orthorhombic LiLaGeP2 (space group Pmmm) / PBE / D_calc 4.751 g/cm^3 / avg. NN distance rNN 2.634 Å / lattice constant a 3.998 Å / unit cell dimension b 4.090 Å / cell parameter along the c axis 5.995 Å / mean distance d_avg of the 8 nearest atoms from the Ge site 2.789 Å
orthorhombic LiFeNbO4 (space group Imma) / LDA / longest Li–neighbour distance in the first coordination sphere 1.981 Å
Pb2NbSnO6 (space group I4/m) / r2SCAN (remark: doubtful: two programs disagree under PBEsol) / density of states N(E) averaged over approximately EF ± 0.2 eV 0.565 states/eV per atom
TiGeO4 (space group Cmmm) / MACE-MPA-0 (machine-learned potential) / softest optical mode frequency at q = 0 (negative if unstable) 107.6 cm^-1
TaN (space group P63mc), on the lattice of WN / PBEsol / elastic modulus C11 527.5 GPa / elastic modulus C12 214.5 GPa / elastic modulus C13 257.0 GPa / elastic modulus C33 792.3 GPa / elastic modulus C44 -5.41 GPa
Ta2VC3 (space group Immm), -2.4% biaxial strain in the (100) plane / PBEsol / volume per atom 10 Å^3/atom
orthorhombic TlBiBr4 (space group Cmmm) / PET-OMAD-S (machine-learned potential) / volume per atom 39 Å^3/atom
alpha-gallium(III) oxide, +1% [0001] uniaxial strain / r2SCAN / volume per atom 10 Å^3/atom [expt.: unstrained Ga2O3 (C2/m): volume 10.44 Å³/atom (273 K, diffraction)]
rhombohedral K4ZnCSe (space group R3m), (0001) biaxial strain, ε∥ = -3%, ε⊥ = 0 / PBE (remark: doubtful) / density of states N(E) averaged over approximately EF ± 0.2 eV 0.064 states/eV per atom
cubic LaAg (space group Pm-3m) / LDA (remark: without LO-TO splitting) / top zone-centre optical mode 107 cm^-1
tetragonal calcium metaniobate (space group P42/mnm) / rSCAN / average electron effective mass 2.19 m₀
α-cristobalite germania (space group P41212), biaxial ε∥ = -1.2%, (001) plane / LDA / E(ε) − E(0) 0.678 meV per atom / ⟨σ∥⟩ (tension positive) -0.599 GPa
In8Te4Se3S, 2D sheet / GLLB-SC / reciprocal of the direction-averaged inverse hole effective mass 0.234 m₀
fluorite-type nickel disilicide, -2% [001] uniaxial strain / PET-OMAD-S (machine-learned potential) / softest optical mode frequency at q = 0 (negative if unstable) 308.5 cm^-1
monoclinic In7N2P3As2 (space group Cm), biaxial ε∥ = -0.5%, (010) plane / PBEsol / lattice constant a 13.20 Å / unit cell dimension b 4.031 Å / cell parameter along the c axis 11.88 Å / D_calc 5.664 g/cm^3 / avg. NN distance rNN 2.381 Å / shortest As–neighbor distance in the first coordination shell 2.578 Å
NaCl-type tin arsenide / CHGNet 0.3.0 (machine-learned potential) / volume per atom 25 Å^3/atom
ScInGaN3 (space group Cm), +0.8% biaxial strain in the (100) plane / PBEsol / volume per atom 14 Å^3/atom
VCoNiSi6 (space group I4mm), +3% biaxial strain in the (001) plane / PBE / strain perpendicular to the (001) plane -3.005 %
orthorhombic In4NAs3 (space group Pmm2) / TPSS / density of states N(E) averaged over approximately EF ± 0.2 eV 0.044 states/eV per atom
hexagonal lithium niobite (space group P-6m2) / PBEsol / volume per atom 10 Å^3/atom [expt.: LiNbO2 (P63/mmc): volume 9.66 Å³/atom (diffraction)]
monoclinic ZrGe2SiSe8 (space group C2/m) / LDA / density of states N(E) averaged over approximately EF ± 0.4 eV 0.356 states/eV per atom
orthorhombic Hf3FeSi3 (space group Pnma) / PBE / formation energy per atom -0.8 eV/atom
tetragonal Pb2SnHfO6 (space group P4/mmm) / LAK / average electron effective mass 0.31 m₀
cubic LaPb2TaO6 (space group Fm-3m) / rSCAN / reciprocal of the direction-averaged inverse hole effective mass 0.551 m₀